Calculated properties

At the DFT (r2SCAN) level, w-InN shows a unit-cell parameter a of 3.551 Å, a lattice parameter c of 5.728 Å, a density of 6.839 g/cc, an average distance from each atom to its closest neighbor of 2.163 Å, a shortest bond length from In to its first coordination sphere of 2.163 Å and a first-shell In bond distance (max.) of 2.173 Å. In the lab, it shows a = 3.54, c = 5.74 Å (wurtzite) and a density of 6.88 g/cm³.
According to DFT (r2SCAN), chalcopyrite CdGeP₂ has a unit-cell parameter a of 5.760 Å, a lattice parameter c of 10.83 Å, a density of 4.565 g/cc, an average distance from each atom to its closest neighbor of 2.394 Å and a mean nearest-neighbour (NN) distance of cadmium for a coordination number of 4 of 2.564 Å. Measurements on it find a = 5.741, c = 10.775 Å and a density of 4.48 g/cm³ (chalcopyrite).
According to DFT (r2SCAN), Al1 Ga3 N1 P3 (Pmm2, No. 25) has a unit-cell parameter a of 3.704 Å, a lattice parameter b of 3.707 Å, a lattice parameter c of 10.37 Å, a density of 4.002 g/cc and an average distance from each atom to its closest neighbor of 2.236 Å.
At the DFT (r2SCAN) level, Mo1 O3 Sr1 (C2/m, No. 12) shows a unit-cell parameter a of 7.928 Å, a lattice parameter b of 7.945 Å, a lattice parameter c of 5.614 Å, a density of 6.142 g/cc, an average distance from each atom to its closest neighbor of 2.138 Å and a conventional unit cell angle β of 134.9 °. In experiments on Mo1 O3 Sr1 (cubic perovskite, Pm-3m), the density is 6.127 g/cm³ (theoretical density).
At the hybrid DFT (HSE06) level, Pb4 S1 Se2 Te1 (R3m, No. 160) (at 1.5 GPa) shows a unit-cell parameter a of 4.345 Å, a lattice parameter c of 42.59 Å, a density of 8.200 g/cc, an average distance from each atom to its closest neighbor of 3.046 Å, a shortest bond length from S to its first coordination sphere of 2.984 Å and a first-shell S bond distance (max.) of 2.988 Å.
At the hybrid DFT (HSE06) level, Ge-III (+3% biaxial strain in the (001) plane) shows a unit-cell parameter a of 6.116 Å, a lattice parameter c of 6.954 Å, a density of 5.564 g/cc, an average distance from each atom to its closest neighbor of 2.517 Å, a shortest bond length from Ge to its first coordination sphere of 2.517 Å and a first-shell Ge bond distance (max.) of 2.542 Å. Measurements on Ge (γ, tP12, P43212) find a density of 5880 kg/m³, or 5.88 g/cm³ (metastable, decompressed from high pressure). Measurements on unstrained Ge (st12, P43212) find a = 5.93, c = 6.98 Å.
According to r2SCAN+rVV10, Mo2 S1 Se5 W1 (Cm, No. 8) has a unit-cell parameter a of 17.06 Å, a lattice parameter b of 3.283 Å, a lattice parameter c of 6.783 Å, a density of 7.306 g/cc, an average distance from each atom to its closest neighbor of 2.487 Å and a conventional unit cell angle β of 106.1 °.
According to hybrid DFT (HSE06), Cl6 Cu2 In1 Tl1 (R-3, No. 148) (at 4 GPa) has a unit-cell parameter a of 6.805 Å, a lattice parameter c of 18.06 Å, a density of 4.533 g/cc, an average distance from each atom to its closest neighbor of 2.331 Å, a shortest bond length from Tl to its first coordination sphere of 3.030 Å and a first-shell Tl bond distance (max.) of 3.030 Å.